DFT results

At the DFT-PBEsol level, RuSb [Pnma] shows a computed electronic band gap of 0.00 eV. Measurements on it find a band gap of 0 eV (a metal, no gap).
At the DD-RSH-CAM with spin-orbit coupling level, cubic ZnCd3Se4 [P-43m, no. 215] shows a computed electronic band gap of 2.07 eV.
According to DFT-HSE06, tetragonal Al7Ca6O16F [I-42d, no. 122] has a computed electronic band gap of 5.45 eV.
According to DFT-HSE06, monoclinic TlRbGeS3 [C2/m, no. 12] has a computed electronic band gap of 2.55 eV.
At the DD-r2SCANH with spin-orbit coupling level, tetragonal Al2CTe [I-42d, no. 122] shows a computed electronic band gap of 1.52 eV.
According to DFT-HSE06, Sr2YAg5S6 [C2/m] has a computed electronic band gap of 2.29 eV.
According to DFT-HSE06, hexagonal Na3Se2S [P-62m, no. 189] has a computed electronic band gap of 0.91 eV.
According to DFT-HSE06, rhombohedral C3A [R-3, no. 148] has a computed electronic band gap of 4.90 eV.
According to DFT-HSE06, orthorhombic VBiSr2O6 [Cmc21, no. 36] has a computed electronic band gap of 4.18 eV.
According to HSEsol, CuPt-ordered InGaSb2 [R3m] has a computed electronic band gap of 0.19 eV. Measurements on Ga0.5In0.5Sb (alloy, F-43m) find a band gap of 0.34 eV.
According to DFT-r2SCAN, BiScSe [P4/nmm] has a computed electronic band gap of 0.00 eV.
According to DFT-HSE06, NiGeF6 [R-3] has a computed electronic band gap of 6.38 eV.
At the DFT-HSE06 level, rhombohedral SrBaNBr [R3m, no. 160] shows a computed electronic band gap of 2.54 eV.
At the HSEsol level, InAl3Te4 [Cm] shows a computed electronic band gap of 1.51 eV.
According to DFT-r2SCAN, rhombohedral Sc3GeTe2 [R-3m, no. 166] has a computed electronic band gap of 0.00 eV.
At the HSE06 with spin-orbit coupling level, GeF2 [P212121] shows a computed electronic band gap of 5.15 eV.
According to DFT-HSE06, orthorhombic Ga4Sb2O9 [Pbam, no. 55] has a computed electronic band gap of 4.05 eV.
At the DFT-HSE06 level, lanarkite-type lead oxymolybdate shows a computed electronic band gap of 3.78 eV. As measured, it has a band gap of 4.25 eV (single crystal, optical absorption edge).
At the DFT-HSE06 level, Cu2CdGeTeS3 [Cm] shows a computed electronic band gap of 1.25 eV.
According to DFT-HSE06, cubic In3O4 [Fd-3m, no. 227] has a computed electronic band gap of 0.00 eV.
At the DD-r2SCANH with spin-orbit coupling level, ZnGeAsP [Cc] shows a computed electronic band gap of 1.51 eV.
According to DD-r2SCANH with spin-orbit coupling, orthorhombic Zn2CdMg2S5 [Cmc21, no. 36] has a computed electronic band gap of 4.24 eV.
According to rev-vdW-DF2, tetragonal Bi4Sc5Te [I4/m, no. 87] has a computed electronic band gap of 0.00 eV.
According to DFT-HSE06, monoclinic HfRhSr2O6 [P21/c, no. 14] has a computed electronic band gap of 1.31 eV.